Simulation summary

Compound  Space group  Case  Method  Remark  Result  measured
RbNi12Cu3Zn7Te2  P4/mmm  -  r2SCAN  the magnetic order is undecided  site magnetic moment (max.) 0.24 Bohr magnetons; magnetization 0.00 T; magnitude of the spin polarisation P at the Fermi energy 0.00 %; lowest energy among non-FM spin configurations, referenced to FM -1 meV per magnetic atom  -
NaBiTe2  R-3m  -  HSE06 with spin-orbit coupling  -  minimum direct gap minus fundamental gap from HSE06 with spin-orbit coupling 0.12 eV; Eg(HSE06) − Eg(HSE06+SOC) 0.82 eV  -
La2BiTaO7  C2221  -  PBEsol  -  atomic volume 15.1 Å³/atom  -
Rb5Ca2Y2TaO10  C2/m  -  r2SCAN+U ΔSCF, scaled to measurement  -  estimated position of the lowest-energy 4f–5d absorption of trivalent cerium 2.28 eV  -
β-lead monoxide  -  -  HSEsol  -  computed energy band gap 2.99 eV  band gap 2.7 eV (at an unstated temperature)
Ge2Si5H2 (001)  Aem2  -  r2SCAN+D4  -  surface formation energy 0.05 J/m2  -
LaCuGe3  P2/m  -  r2SCAN  -  mass density 6.92 g/cc; energy relative to the most stable decomposition products 46 meV/atom; cohesive energy Ec 4.39 eV/atom; density of states at the Fermi level 0.22 per eV per atom  -
CaSnTe2  R-3m  -  r2SCAN+rVV10  -  ΔHf -1.06 eV/atom  -
Ni8PtGa18S36  C2/m  -  r2SCAN+rVV10  -  site magnetic moment (max.) 1.41 Bohr magnetons; magnetization 0.00 T; lowest energy among non-FM spin configurations, referenced to FM -14 meV per magnetic atom  -
CaMg4Te5  R-3m  (10-14) surface  r2SCAN+rVV10  -  surface formation energy 0.56 J/m2  -
TiRh2Cu  P42/mmc  neutral Ti-site vacancy (V_Ti), Ti-rich chemical potentials  r2SCAN  -  E_f 4.24 eV  -
ZrMo3N6  P63/mcm  -  r2SCAN  -  bulk modulus B0 300 GPa  -